At the DFT (PBEsol) level, Al2NAs [P-4m2, tetragonal] shows a formation energy of -0.61 eV per atom.

According to DFT-LDA, V2TaAsS6 [Cm, monoclinic] (remark: doubtful: it includes the strain energy of another functional's geometry) has a formation energy of -0.88 eV per atom.

According to DFT (PBEsol), Cu3Hg3P4 [P-43m, cubic] has a formation energy of 0.22 eV per atom.

At the AM05 level, PtCo2NiSi8 [R3m] (remark: doubtful: it includes the strain energy of another functional's geometry) shows a formation energy of -0.55 eV per atom.

At the DFT (PBE) level, TeO2Se [P4/mmm, tetragonal] shows a formation energy of -0.12 eV per atom.

According to WC, Nb4AsP3 [Pmm2, orthorhombic] (remark: doubtful: it includes the strain energy of another functional's geometry) has a formation energy of -1.01 eV per atom.

According to DFT (PBEsol), TiNbRu2 [P4/mmm, tetragonal] has a formation energy of -0.47 eV per atom.

At the DFT (PBE) level, HfTiO4 [P-4m2] shows a formation energy of -3.15 eV per atom. Measurements on HfTiO4 (orthorhombic alpha-PbO2 type, disordered, Pbcn) find a formation enthalpy of -3.513 eV/atom (powder, 298 K, oxide-melt solution calorimetry with tabulated oxide enthalpies).

At the PET-MAD-S 1.6 (machine-learned potential) level, SnSi5C3Ge3 [P3m1] shows a formation energy of 0.36 eV per atom.

According to PBE+D3(BJ), HfSeTe [P-6m2] has a formation energy of -0.90 eV per atom.

At the MACE-MPA-0+D3(BJ) (machine-learned potential) level, ScNbO4 [P-4m2, tetragonal] shows a formation energy of -3.10 eV per atom.

According to DFT (PBEsol), half-Heusler LuNiBi has a formation energy of -0.67 eV per atom.

At the PBEsol+D3(BJ) level, Zn2SSe [P3m1, trigonal] shows a formation energy of -0.73 eV per atom.

At the DFT-LDA level, Mg3In2GeO8 [Cm, monoclinic] (remark: doubtful: it includes the strain energy of another functional's geometry) shows a formation energy of -2.28 eV per atom.

At the TPSS level, Ge2HfTiO6 [Pmm2, orthorhombic] (remark: doubtful: it includes the strain energy of another functional's geometry) shows a formation energy of -2.29 eV per atom.

According to BLYP, TiNiTe4 [P2/m] (remark: doubtful: it includes the strain energy of another functional's geometry) has a formation energy of -0.23 eV per atom.

At the revPBE level, ZrHfN2 [P-6m2] (remark: doubtful: it includes the strain energy of another functional's geometry) shows a formation energy of -1.75 eV per atom.

According to LAK, CdIn [Cmmm, orthorhombic] (remark: doubtful: it includes the strain energy of another functional's geometry) has a formation energy of 0.04 eV per atom.

According to DFT (PBE), Sr2TiTaO6 [P4/mmm] has a formation energy of -3.10 eV per atom.

At the PET-OMat-S (machine-learned potential) level, NiAl2 [P-3m1, trigonal] shows a formation energy of -0.32 eV per atom.

At the DFT-LDA level, Mg2CdHg2Se5 [I-4m2, tetragonal] shows a formation energy of -0.67 eV per atom.

At the PET-OMat-S (machine-learned potential) level, CoCu2Sn [P-6m2, hexagonal] (remark: not the ground state) shows a formation energy of 0.42 eV per atom.

According to SevenNet-0 (machine-learned potential), RbLi2CuS2 [P-6m2, hexagonal] has a formation energy of -0.33 eV per atom.

According to r2SCAN meta-GGA, GaAlAsSb [P3m1, trigonal] (remark: doubtful: it includes the strain energy of another functional's geometry) has a formation energy of -0.37 eV per atom.